| compound | space group | system | theory | remark | result | measured |
|---|---|---|---|---|---|---|
| Si₃N₄ (silicon nitride) | - | slab cut parallel to the (0001) plane, thickness ~7 Å, P replacing the outermost N atoms | DFT (LDA) | - | electron affinity χ 4.70 eV | - |
| Nb3Br8 | R-3m | sheet, 2 layers | DFT-HSE06 | - | theoretical band-gap energy 0.32 eV | bulk Nb3Br8 (layer-dimerized low-temperature phase, R-3m): optical gap = 0.37 eV (single crystal, FTIR transmission spectroscopy) |
| LaPd2In | P63/mmc | - | DFT-PBEsol | - | density of states within about 0.4 eV of the Fermi energy 0.530 states/eV per atom | - |
| orthorhombic Mo₃WS₈ | Imm2 | Bi_Mo (site 2 of 2), site fraction 1/6 | DFT (LDA) | doubtful | total magnetization of the cell 0.001 Bohr magnetons; maximum spin magnetic moment on a single atom 0.000 Bohr magnetons | - |
| AlN (aluminum nitride) | - | (101̄0) face, 13.6 Å thin film | MS2 | - | electron affinity χ 2.81 eV | AlN (P63mc): electron affinity = 1.9 eV |
| orthorhombic WMo₃C₄ | Pmm2 | neutral V_Mo (site 1 of 2), 32-atom supercell, referenced to the pure elements | PW91 | doubtful: it includes the strain energy of another functional's geometry | defect formation enthalpy ΔHf 5.89 eV | - |
| rhombohedral Ga₂TeSe | R3m | 2D form, 2 ML | PBEsol+D3 | - | cleaving energy 0.35 J m⁻² | - |
| monoclinic indium tantalate | - | (001) face, 10.4 Å thin film | HSE06@PBE | - | ionization potential 7.99 eV | - |
| trigonal TaMoSe₂Te₂ | P3m1 | Bi_Mo, site fraction 1/4 | PET-MAD-S 1.6 (machine-learned potential) | doubtful: it includes the strain energy of another functional's geometry | energy of substitution 3.22 eV | - |
| rhombohedral Hg₅STe₄ | R3m | - | DFT-PBEsol | - | enthalpy of formation -0.17 eV atom⁻¹ | - |
| rhombohedral Al₂O₃ (alumina) | R3m | (112̄0) face, 6.0 Å thin film | DFT-PBEsol | - | ionization potential 6.72 eV | - |
| tetragonal CdTeMoO₆ | P4̄2₁m | 2D form, 2 ML | SCAN | - | theoretical band-gap energy 3.39 eV | bulk CdTeMoO6 (tetragonal, P-421m): band gap = 3.59 eV |